Simulation summary

V<sub>3</sub>Ag<sub>4</sub> in #191
functional: vdW-DF-cx
E<sub>form</sub>: 0.27 eV atom⁻¹

Sc<sub>2</sub>NiPd in #123
functional: HISS
volume per atom: 16.8 Å^3/atom

TaNi in P4/nmm, +0.75% biaxial strain in the (001) plane
functional: r2SCAN meta-GGA
lattice parameter a: 3.164 Å
unit-cell parameter c: 5.738 Å
ρ: 13.86 g cm⁻³
mean nearest-neighbour distance: 2.578 Å
shortest center-to-vertex distance in the Ni coordination polyhedron: 2.578 Å
first-shell Ni bond distance (max.): 2.621 Å

Cd<sub>6</sub>HfO<sub>8</sub> in #225
functional: MACE-MPA-0 (machine-learned potential)
volume per atom: 14.4 Å^3/atom

NbWSbP in Imm2
functional: DFT (PBEsol)
ν<sub>VRH</sub>: 0.315
longitudinal sound velocity v<sub>l</sub> (polycrystalline): 5.270 km s⁻¹
transverse elastic wave velocity in the polycrystal: 2.740 km s⁻¹
Debye characteristic temperature from elastic data: 351.6 K

Hf<sub>2</sub>ZrSe<sub>6</sub> in #148
functional: rVV10
volume per atom: 25.9 Å^3/atom

In4AlSb3As2 in Imm2, on the lattice of Ga4AlSb3As2
functional: DFT (PBEsol)
lowest zone-center optical phonon frequency (negative if imaginary): -29.96 1/cm

Zn<sub>6</sub>Te<sub>5</sub>S in #8
functional: PET-OMat-S+D3(BJ) (machine-learned potential)
volume per atom: 26.0 Å^3/atom

Hf<sub>2</sub>RuRh in #225
functional: TM
E<sub>form</sub>: -0.80 eV atom⁻¹

LuCuAl in P63mc, on the lattice of LuCuSn
functional: BEEF-vdW
DOS within ~0.2 eV of E<sub>F</sub>: 0.627 states/eV per atom

ordered YNi<sub>2</sub>GeSb<sub>0.5</sub>As<sub>0.5</sub> in #38
functional: HSE06 hybrid DFT
E<sub>form</sub>: -0.80 eV atom⁻¹

RuPt in P4/mmm, on the lattice of CoPt
functional: PBEsol+DMFT
highest long-lived on-site d-electron moment in the paramagnetic (PM) phase: 0.175 μ_B
maximum instantaneous local moment of a d shell: 1.575 μ_B
quasi-particle mass in units of the bare band mass: 1.154

Sc<sub>2</sub>CdIn in #225
functional: BEEF-vdW
DOS within ~0.2 eV of E<sub>F</sub>: 0.941 states/eV per atom
average Fermi velocity: 2.312 10⁵ m/s

RbH in #194, at the lattice parameters of CsH
functional: r2SCAN meta-GGA
computed minimum direct energy gap: 3.222 eV
measured: unstrained RbH (Fm-3m): optical gap 4.91 eV (at an unstated temperature, by optical transmission)

AgBa<sub>2</sub>TlI<sub>6</sub> in #146
functional: TASK
computed minimum direct energy gap: 4.334 eV

CsMgSbBr<sub>6</sub> in #149, P = 3 GPa
functional: DFT (PBEsol)
remark: without LO-TO splitting
ω<sub>max</sub>(Γ): 276 1/cm